Computed values

Sr3Sn5 (Cmcm) / DFT (r2SCAN) / atomic volume 31.8 Å³ per atom [measured: volume 30.90 Å³/atom (diffraction)]